Simulation summary

tetragonal Pd5Ag2Te (I4mm), Se substituting for Te, 1 in 4 by DFT (r2SCAN) => cell length a 6.763 Å, lattice parameter c 5.771 Å, mean dopant–neighbour distance over the 9 closest atoms 2.747 Å, relative variation of the volume per atom -0.421 %
Zr3AuC (Cmcm), neutral Au-on-Zr antisite (14-fold site), 30-atom cell, from the pure elements by PET-MAD-S 1.6 (machine-learned potential) => formation energy 2.04 eV
monoclinic Cd2HgTe3 (Cc) by Stillinger-Weber (force field) => volume per atom 33.9 Å³ per atom
orthorhombic Fe4CoIr7 (Cmmm) by PET-OMat-S (machine-learned potential) (remark: not the ground state) => shear sound speed (polycrystalline) 2.747 km s⁻¹, Debye temperature from elastic wave velocities 379.8 K
tetragonal TiNbGe(001) surface (I4/mmm), 14.2 Å film by DFT (r2SCAN) => density of electronic states g(E) within roughly 0.2 eV on either side of the Fermi level 0.725 states/eV per atom
orthorhombic Pt2CuAl6 (Immm), neutral Pt on the Cu site, 36-atom cell, from the pure elements by r2SCAN+D3(BJ) => formation energy -2.30 eV
monoclinic ordered Be2Hf0.5Zr0.5 (C2/m) by OFR2 => density of electronic states g(E) within roughly 0.4 eV on either side of the Fermi level 0.611 states/eV per atom
cubic Ba2ZrSnO6 (Fm-3m) by hybrid DFT (HSE06) => E_mix (ref. BaZrO3 and BaSnO3, both I4/mcm) -23.91 meV per atom
cubic EuPtSi (P213), neutral Pt on the Eu site, 24-atom cell by DFT-PBEsol => density of electronic states g(E) within roughly 0.4 eV on either side of the Fermi level 2.404 states/eV per atom, spin polarisation of the electronic states near the Fermi level 86.88 %, total magnetic moment per cell 47.72 Bohr magnetons, largest atomic spin magnetic moment 6.746 Bohr magnetons
tetragonal Ba2Mg4Sn3Sb (P-4m2), neutral missing Sb atom, 40-atom cell, from the pure elements by DFT-PBEsol => formation energy 1.46 eV
cubic SrLaAuIn (F-43m), neutral missing In atom, 32-atom cell by HISS => density of electronic states g(E) within roughly 0.4 eV on either side of the Fermi level 0.474 states/eV per atom
ThSi2-type YSi2 (I41/amd), Ta substituting for Y, 1 in 10 by HSE12s => density of electronic states g(E) within roughly 0.4 eV on either side of the Fermi level 0.360 states/eV per atom
NiAl2O4 (I41/amd), Sn substituting for Ni, 1 in 4 by MS-B86bl => density of electronic states g(E) within roughly 0.4 eV on either side of the Fermi level 0.249 states/eV per atom, spin polarisation of the electronic states near the Fermi level -72.86 %, total magnetic moment per cell 4.658 Bohr magnetons, largest atomic spin magnetic moment 1.480 Bohr magnetons
LaVO4 (I41/a) by hybrid DFT (HSE06) => calculated max. energy gap near EF 4.686 eV, calculated occupied-unoccupied gap 4.686 eV [experiment: LaVO4 (P21/c): optical gap 3.4 eV (roughly, from a Tauc plot that assumes an indirect gap, at room temperature, by diffuse reflectance, on a polycrystal)]
Pd2NiTe2 (Ibam), (010) surface, 22.5 Å film by BEEF-vdW => E_vac − EF 4.73 eV
tetragonal SrHN(110) surface (I4mm), 10.6 Å film by rMGGAC => ionization energy 2.30 eV
orthorhombic BaNb6ZnO9 (I212121), far pair by DFT (r2SCAN) (remark: doubtful) => defect pairing energy (negative when pairing is favourable) 0.165 eV
hexagonal Zr2BiAs (P63/mmc), Sb substituting for Bi, 1 in 8 by hybrid DFT (HSE06) => substitutional energy -0.65 eV
tetragonal LiCaUF8 (I-4), neutral H in an interstitial position, 33-atom cell by DFT-PBEsol => calculated max. energy gap near EF 3.410 eV, calculated occupied-unoccupied gap 0.000 eV
Cd4Se3Te (P-4m2) by DFT (r2SCAN) => cell length a 4.423 Å, lattice parameter c 12.41 Å
Sn2Ge13Si (Cm), neutral Ge interstitial, 32-atom cell by AM05 => density of electronic states g(E) within roughly 0.4 eV on either side of the Fermi level 0.137 states/eV per atom
tetragonal MnRh5Cu2 (I4/mmm) by DFT-PBEsol => formation energy per atom -0.01 eV atom⁻¹
monoclinic PtNi6Zn2(100) surface (C2/m), 15.1 Å film by BEEF-vdW => calculated band gap Eg 0.00 eV
monoclinic Mn3Zn2Ga2(100) surface (C2/m), 4.5 Å film by hybrid DFT (HSE06) => total magnetic moment per atom 1.58 Bohr magnetons per atom